| Formula | Symmetry | Case | Functional | Remark | Result | experiment |
|---|---|---|---|---|---|---|
| BaMg2P2O8 | R-3 | - | GW (G₀W₀@HSE06) | - | computed max. energy gap near EF 8.796 eV; computed energy gap between occupied and unoccupied states 8.796 eV | - |
| NaBa4CuC2O10 | I-42m | neutral Ba vacancy, 36-atom cell | GW (G₀W₀@r2SCAN) | - | computed max. energy gap near EF 2.800 eV; computed energy gap between occupied and unoccupied states 2.800 eV | - |
| rubidium potassium sodium arsenide RbK₃Na₂As₂ | P3m1, #156 | point defect Hᵢ⁰, 32 atoms/cell | BEEF-vdW | doubtful: the moment doesn't fit the electron count, so bands are partly filled on this k-mesh | computed max. energy gap near EF 0.463 eV; computed energy gap between occupied and unoccupied states 0.000 eV | - |
| barium lead hafnium oxide BaPbHf₂O₆ | Amm2, #38 | point defect Va_Hf⁰, 40 atoms/cell | DFT-HSE06 | - | computed max. energy gap near EF 2.907 eV; computed energy gap between occupied and unoccupied states 1.515 eV | - |
| Ag1 P1 S4 | P-1, #2 | - | HSE06+D3(BJ) | - | computed max. energy gap near EF 1.229 eV; computed energy gap between occupied and unoccupied states 1.229 eV | - |
| sodium silver aluminum fluoride NaAg₂AlF₆ | R-3, #148 | point defect Sr_Na, 1 out of 4 | OFR2 | - | computed max. energy gap near EF 2.078 eV; computed energy gap between occupied and unoccupied states 0.000 eV | - |
| Li5AuO4 | C2/m | S substituting for O, 1 in 16 | BEEF-vdW | - | computed max. energy gap near EF 2.040 eV; computed energy gap between occupied and unoccupied states 2.040 eV | - |
| Pt1 S5 Se3 Sn3 | Pm, #6 | - | HSE06+D3(BJ) | - | computed max. energy gap near EF 1.444 eV; computed energy gap between occupied and unoccupied states 1.444 eV | - |
| cesium thallium telluride CsTlTe | P3m1, #156 | point defect Hg_Tl, 1 out of 9 | DFT-HSE06 | - | computed max. energy gap near EF 0.539 eV; computed energy gap between occupied and unoccupied states 0.472 eV; total spin magnetic moment of the cell 1 μ_B; max. atomic spin moment ms 0.207 μ_B | - |
| stannite-type copper zinc germanium sulfide | - | - | CAM-B3LYP+SOC | - | computed max. energy gap near EF 4.479 eV; computed energy gap between occupied and unoccupied states 4.479 eV | band gap = 2.25 eV (stannite, 300 K, direct) |
| magnesium titanium oxide Mg₆TiO₈ | Fm-3m, #225 | point defect Va_O⁰ (6-fold site), 30 atoms/cell | B3PW91 | - | computed max. energy gap near EF 2.359 eV; computed energy gap between occupied and unoccupied states 2.331 eV | - |
| Br1 Co2 Na5 S4 | Imm2, #44 | - | r2SCAN0 | - | computed max. energy gap near EF 4.682 eV; computed energy gap between occupied and unoccupied states 4.682 eV; max. atomic spin moment ms 2.582 μ_B | - |
| scandium tantalum niobium oxide Sc₂TaNbO₈ | C2, #5 | point defect Va_Sc⁰ (site 1 of 2), 24 atoms/cell | DFT-r2SCAN | - | computed max. energy gap near EF 2.656 eV; computed energy gap between occupied and unoccupied states 0.184 eV | - |
| silver thallium chromium chloride AgTl₂CrCl₆ | C2/m, #12 | point defect Crᵢ⁰, 30 atoms/cell | DD-r2SCANH | doubtful | computed max. energy gap near EF 0.932 eV | - |
| scandium indium nitride Sc₂InN₃ | Cmcm, #63 | point defect Sn_In, 25% Sn-doped | DFT-r2SCAN | - | computed max. energy gap near EF 1.257 eV; computed energy gap between occupied and unoccupied states 0.000 eV | - |
| lead cadmium sulfide Pb₂CdS₃ | Imm2, #44 | - | DFT-HSE06 | - | computed max. energy gap near EF 1.315 eV; computed energy gap between occupied and unoccupied states 1.315 eV | - |
| strontium orthostannate (Sr₂SnO₄) | P4₂/ncm, #138 | point defect Cd_Sr, 1 out of 8 | DFT-HSE06 | - | computed max. energy gap near EF 3.934 eV; computed energy gap between occupied and unoccupied states 3.934 eV | undoped Sr2SnO4 (Cmce): optical gap = 4.6 eV (roughly, at an unstated temperature, by optical absorption) |
| calcium ruthenium hydride Ca₂RuH₆ | Fm-3m, #225 | point defect Li_Ca, 1 out of 8 | RS-DDH | doubtful: the run may have ended in a false, metastable or unconverged electronic or spin state | computed max. energy gap near EF 2.919 eV; computed energy gap between occupied and unoccupied states 0.000 eV | - |
| rubidium silver zinc selenide RbAgZnSe₂ | C2/m, #12 | point defect Cd_Ag, 1 out of 6 | DFT-HSE06 | - | computed max. energy gap near EF 1.814 eV; computed energy gap between occupied and unoccupied states 0.000 eV | - |
| palladium pyrophosphate (Pd₂P₂O₇) | C2/c, #15 | - | DFT-HSE06 | - | computed max. energy gap near EF 2.901 eV; computed energy gap between occupied and unoccupied states 2.901 eV | - |
| Ba1 P2 S8 Ti1 | P-3, #147 | point defect Ge_P, 1 out of 6 | vdW-DF-cx | - | computed max. energy gap near EF 0.831 eV; computed energy gap between occupied and unoccupied states 0.000 eV | - |
| Al3 As2 In2 P3 | Cm, #8 | point defect Sn_P (next to 4 Al), 11.1% Sn-doped | DFT-HSE06 | - | computed max. energy gap near EF 1.356 eV; computed energy gap between occupied and unoccupied states 0.000 eV | - |
| yttrium scandium gallium nitride YScGa₂N₄ | P2/m, #10 | point defect Va_N⁰ (next to 3 Ga, 1 Sc and 2 Y), 32 atoms/cell | MS-B86bl | - | computed max. energy gap near EF 0.744 eV; computed energy gap between occupied and unoccupied states 0.104 eV | - |
| Li3ClI2 | Imm2 | - | DFT-HSE06 | - | computed max. energy gap near EF 5.163 eV; computed energy gap between occupied and unoccupied states 5.163 eV | - |